## Mg2GeO4 (Fd-3m)
a search for hops corrected in HSE06 (with a learned potential, which alone relaxed some or all structures) results
migration barrier for interstitial H in all three directions, by HSE06: 0.211 eV

## NbNi3 (Pmmn)
r2SCAN+rVV10 results
energy of formation: -0.28 eV per atom
experiment: formation enthalpy = -130 kJ/mol (give or take 0.049, by calorimetry)

## Sc4HfN4 (I4/m)
r2SCAN meta-GGA results
theoretical band gap: 0.00 eV

## AgZn16Si15O48 (P1)
r2SCAN meta-GGA results
shear modulus: 48 GPa
Young's modulus: 121 GPa

## Rh2Ge (Pnma)
r2SCAN meta-GGA results
energy of formation: -0.47 eV per atom

## Ac4Pt3Te (Amm2), (104) face
r2SCAN meta-GGA results
surface energy: 0.74 J/m²

## Ti2Sn (P63/mmc)
GGA-PBEsol results
shear modulus: 64 GPa
Young's modulus: 165 GPa

## Ba3La4O9 (R3), Y_{i} center
the study of a defect (r2SCAN, against HSE06's band edges) results
defect's formation energy in mid-gap, under the growth that favours it: -1.91 eV
interstitial's formation energy in mid-gap, from its element: -3.51 eV

## Li6Si (R-3m), (01-15) face
r2SCAN meta-GGA results
surface energy: 0.59 J/m²

## MgCuZn (Imma), (211) face
r2SCAN meta-GGA results
remark: on (211), N next to Mg, H to Cu, Mg and Zn
barrier to splitting adsorbed NH3 in r2SCAN: 1.29 eV
barrier to splitting gaseous NH3 in r2SCAN: 0.32 eV
transition-state energy for splitting NH3 in r2SCAN: 0.319 eV

## La3PtSn (Pnma)
r2SCAN+rVV10 results
volume: 30.8 Å³ per atom

## Al2S3 (R-3c), start: r²SCAN
G₀W₀@r2SCAN results
least direct gap by G0W0 from r2SCAN: 4.19 eV
excess of the least direct gap over the band gap by G0W0 from r2SCAN: 0.32 eV
experiment: Al2S3 (P61): band gap = 4.1 eV